Computed values

| Crystal | Symmetry | System | Method | Remark | Calculated band gap [eV] | experiment |
|---|---|---|---|---|---|---|
| rhombohedral barium metatitanate | R3m, #160 | - | r2SCAN | - | 3.0 | BaTiO3 (P4mm): band gap = 3.3 eV (n-type) |
| Ge2Bi2Te5 | Cm, #8 | under biaxial strain of -2% in the (010) plane | PBEsol | doubtful: the gap is so narrow that the bands may be crossed or inverted | 0.1 | - |
| Hf3Mo3C4Si2 | P-3m1 | - | r2SCAN+rVV10 | - | 0.0 | - |
| CuAl2O4 | Fd-3m | - | HSE06 | - | 0.0 | - |
| barium hexafluorostannate | R-3, #148 | - | WC | - | 5.9 | - |
| CoNbS4 | P-6m2 | - | r2SCAN | - | 0.0 | - |
| SnMgSi2O7 | C2, #5 | - | HSE06@PBE | - | 5.1 | - |
| beta-indium(II) selenide | - | initially P63/mmc | LDA | - | 0.1 | band gap = 1.27 eV (300 K, optical absorption) |
| ordered Sn0.25Ge0.5Si0.25O2 | P3, #143 | - | PBE | - | 2.9 | - |
| ordered In0.4Al0.4Ga0.2As | C2, #5 | - | LDA | - | 0.6 | - |
| BAlN2 | P3m1, #156 | - | GW (G0W0 from PBE) | - | 5.6 | - |
| thortveitite (scandium pyrosilicate) | C2/m, #12 | (001) in-plane biaxial strain of -3%, no out-of-plane cell relaxation | PBEsol | - | 4.7 | - |
| FeBiLaScO6 | R3, #146 | +1.5% axial strain in the [0001] direction | r2SCAN+rVV10 | not the ground state | 1.9 | - |
| ordered Sn0.125Si0.875C | Cm, #8 | - | optB88-vdW | - | 1.1 | - |
| ordered Cd0.5Mg0.5CS3 | R-3, #148 | under biaxial strain of -0.5% in the (0001) plane | HSE06@PBE | - | 1.7 | - |
| Sn5Te4 | I4/mmm, #139 | - | PBE | - | 0.0 | - |
| GaSrLiP2 | I-4m2, #119 | - | HSE06@PBE | - | 1.4 | - |
| ordered Ge0.125Si0.875 | Pmm2, #25 | pressurized to 1 GPa | HSE06@PBE | - | 1.1 | - |
| AlBP2 | Pm, #6 | +1% axial strain in the [001] direction | PBE | - | 0.6 | - |
| ordered Ga0.5Al0.5As | P3m1, #156 | - | AM05 | - | 0.7 | - |
| TiSn2S6 | C2/m, #12 | - | HSE03 | - | 0.8 | - |
| 4H-SiC | P63mc | +3.6% biaxial strain in the (0001) plane, other dimensions held | r2SCAN | - | 2.4 | unstrained SiC (4H, P63mc): band gap = 3.26 eV (300 K) |
| SnGeS2 | Pmn21 | +5.4% shear strain between [001] and [100] | PBEsol0 | doubtful: the k-points may have missed a band edge, or a crossing of bands | 1.8 | - |
| tin(IV) oxide | C2, #5 | - | HSE06@PBE | - | 3.8 | SnO2 (rutile, P42/mnm): band gap = 3.7 eV (0 K) |